Simulation summary

MACE-MPA-0 (machine-learned potential) run on delafossite InCuO2 (R-3m) finished: volume = 14.4 Å³ per atom; vs measured: volume 13.60 Å³/atom (diffraction)
LDA run on SnC3O8 (C2) finished: volume = 9.1 Å³ per atom
PET-OMAD-S (machine-learned potential) run on tetragonal ZrAl3, at p = 2.5 GPa finished: volume = 16.6 Å³ per atom; vs measured: ZrAl3 (I4/mmm) at ambient pressure: volume 17.26 Å³/atom (diffraction)
CHGNet 0.3.0 (machine-learned potential) run on WCo3PtNi3 (P-4m2), -2% uniaxial strain along [110] finished: volume = 11.9 Å³ per atom
PBEsol run on TlAlPAs (Pmm2) finished: volume = 24.8 Å³ per atom
r²SCAN run on VO2F (P4/mmm) finished: volume = 12.5 Å³ per atom
PET-OMat-S (machine-learned potential) run on CdCu3O4 (Pm-3m) finished: volume = 10.8 Å³ per atom
PBE run on SiGe (Amm2) finished: volume = 22.0 Å³ per atom
PBE+D3(BJ) run on CdSnO2 (P4mm) (remark: doubtful) finished: volume = 16.7 Å³ per atom
PBEsol run on cubic K2TeCl6 (Fm-3m) finished: volume = 28.0 Å³ per atom; vs measured: volume 28.96 Å³/atom (diffraction)
SevenNet-0 (machine-learned potential) run on defect chalcopyrite CdGa2Te4 (I-4), +0.75% uniaxial strain along [001] finished: volume = 33.6 Å³ per atom; vs measured: unstrained CdGa2Te4 (I-4): volume 31.32 Å³/atom (diffraction)
PET-MAD-S 1.6+D3(BJ) (machine-learned potential) run on Pb2ZrTiO6 (I4mm), +2.4% uniaxial deformation along [001] finished: volume = 13.5 Å³ per atom
MACE-MPA-0 (machine-learned potential) run on Pb2ScNbO6 (P4/mmm) finished: volume = 13.9 Å³ per atom
PET-OMat-S (machine-learned potential) run on KInP2S7 (C2), biaxially strained by -2.25% in the (001) plane finished: volume = 26.8 Å³ per atom; vs measured: unstrained KInP2S7 (C2): volume 24.74 Å³/atom (diffraction)
PBEsol run on InAl3As4 (Amm2) finished: volume = 24.1 Å³ per atom
PET-OMat-S (machine-learned potential) run on alpha-quartz SiO2 (P3221) finished: volume = 13.3 Å³ per atom; vs measured: volume 12.55 Å³/atom (diffraction)